Formula; Space group; System; expt.; Functional; Remark; Result
ScGa₂Al₄P₇; Imm2; -; -; r2SCAN meta-GGA; -; hole eff. mass (directional harmonic avg.) 0.489 m0
C₂N₄O₄Te₃; C2/c; -1.2% [010] uniaxial strain; -; HSE06+D3; -; V/N 18.7 Å³ per atom
BaCuPS₄; I4̄; -; -; HSE06 hybrid DFT; -; computed minimum direct band gap 3.483 eV
SnIn₄Te₇; P3̄m1; -; -; HSE06 hybrid DFT; -; computed E_g 0.00 eV
Ag₂O; Pnma; -; Ag2O (Pn-3m): formation enthalpy = -31.05 kJ/mol (298.15 K); LAK; doubtful: it includes the strain energy of another functional's geometry; enthalpy of formation -0.18 eV atom⁻¹
TiNiPtCu; Pmmm; external pressure of 6 GPa; -; r²SCAN+SOC; -; "density of states within about 0.2 eV of the Fermi energy 0.983 states/eV per atom; average Fermi velocity 2.183 10⁵ m/s"
Ba2CoAuN; P4/mmm; +1% biaxial strain in the (001) plane, other dimensions held; -; vdW-DF-cx; -; density of states within about 0.2 eV of the Fermi energy 0.489 states/eV per atom
Ag₉Cu₃Sn₄; Pm; -4.5% equibiaxial strain in (010); -; DFT (PBEsol); doubtful; strain energy 36.42 meV atom⁻¹
NaBiS₂; I4₁/amd; -0.5% [110] uniaxial strain; -; r2SCAN meta-GGA; -; "strain energy 0.124 meV atom⁻¹; stress along the uniaxial loading direction (positive for tension) -0.366 GPa"
Sc₄IrCu₂Zn; R3̄m; -; -; DFT (PBEsol); -; V/N 16.8 Å³ per atom
CoPtNi₂Si₄; Amm2; Amm2 ordering, 50% unlike pairs; -; optB86b-vdW; doubtful: it includes the strain energy of another functional's geometry; energy per atom referenced to the I4mm-ordered phase with 100% unlike pairs -20.09 meV atom⁻¹
AsOF; P2₁; +0.5% equibiaxial strain in (010); -; rev-vdW-DF2; -; computed minimum direct band gap 4.313 eV
InMgSb; R3m; -1.2% equibiaxial strain in (0001); -; DFT (PBEsol); -; "density of states within about 0.2 eV of the Fermi energy 0.337 states/eV per atom; strain energy 1.193 meV atom⁻¹; mean in-plane stress σ_∥ (positive = tensile) -0.634 GPa"
Ag₂CdGeS₃Se; Cm; -; -; GW (G₀W₀@HSE06); -; computed E_g 1.63 eV
Ag₂HgSbTe₄; I4̄2m; -; -; DFT (PBEsol); -; enthalpy of formation 0.01 eV atom⁻¹
InAl4P2As3; I-4m2; -; -; DFT (PBEsol); -; "second-order elastic constant C13 56.92 GPa; second-order elastic constant C33 106.6 GPa; second-order elastic constant C44 49.09 GPa; Poisson's ratio (Voigt–Reuss–Hill average) 0.280; hardness (Vickers, empirical estimate) 5.769 GPa; longitudinal sound velocity v_l (polycrystalline) 5.805 km s⁻¹"
BaFeSeO6; P312; on the lattice of BaFeTeO6; -; r2SCAN meta-GGA; -; magnetic moment per atom 0.22 Bohr magnetons per atom
MgHgS₂; P3m1; -; -; rMS-RPBEl; -; hole eff. mass (directional harmonic avg.) 0.349 m0
SnGe₄SeTe₄; I4/mmm; -; -; HSE06 hybrid DFT; -; computed minimum direct band gap 0.424 eV
W5Mo7; P2/m; -1% biaxial strain in the (001) plane; -; EAM (force field); -; "strain energy 5.003 meV atom⁻¹; mean in-plane stress σ_∥ (positive = tensile) -5.112 GPa"
VRh₆In; P4/mmm; -; -; RPA@PBEsol; doubtful: it includes the strain energy of another functional's geometry; enthalpy of formation -0.32 eV atom⁻¹
CClN; I4mm; external pressure of 4 GPa; CClN (Pmmn) at ambient pressure: volume = 21.63 Å³/atom (diffraction); HSE06+D3; -; V/N 18.2 Å³ per atom
Ni₂AgCu₆Sn₃; Imm2; external pressure of 20 GPa; -; SG4; -; computed E_g 0.00 eV
Ta₃Co₇FeAl; P3m1; -; -; HSE06 hybrid DFT; doubtful: it includes the strain energy of another functional's geometry; enthalpy of formation -0.13 eV atom⁻¹